Calculated properties

| crystal | symmetry | system | measured | theory | remark | result |
|---|---|---|---|---|---|---|
| the gas-phase dissociative ionization e⁻ + Ir(C5Me5)(C2H4)2 → Ir(C5Me5)(C2H4) + C2H4⁺ + 2 e⁻ | - | - | - | B2GP-PLYP-D3(BJ)//ωB97X-D3(BJ) | not checked against measurements | minimum energy thermochemically required for the reaction at 0 K 12.47 eV |
| SnNi$_{2}$Zr$_{2}$ | P4/mbm | - | a = 7.066, c = 3.414 Å (diffraction) | r2SCAN | the lattice has imaginary phonons at 295 K in one or more functionals | unit-cell edge length a 7.078 Å; c lattice constant 3.4091 Å |
| methylated a-SiO$_{2}$ representing SiOCH, with surface densities of 2.8 nm⁻² for Si-CH$_{3}$ and 1.4 nm⁻² for OH | - | H2 adsorbed on a full inhibitor layer of hexafluoroacetylacetone (enol) (bound by Hhfac + OH* → C5HO2F6* + H2O; 0.7 per nm²), 1.45 nm² supercell | - | ωB97M-V//r2SCAN+rVV10 | r2SCAN+rVV10 missed its lab check on layers' densities and losses; one patch of a glass that a learned potential made; the slab may have a lower form | adsorption energy for molecular (undissociated) adsorption, negative if favourable -0.06 eV |
| second transition state in the aqueous cleavage of the Si-Br bond of SiH(SiH3)2-Br (a cluster model of silicon after a halogen's etch) by acid hydrolysis with H3O⁺ | - | 3 further explicit waters, etchant at 1 mol/L, associative path; at this point: Si-Br breaks and H transfer | - | ωB97M-V/SMD//B3LYP-D4 | - | Si-Br WBO (bond to leaving group) 0.19; IAO-derived charge of the silicon center 0.56 e; IAO charge q(Br) of the leaving atom -0.66 e |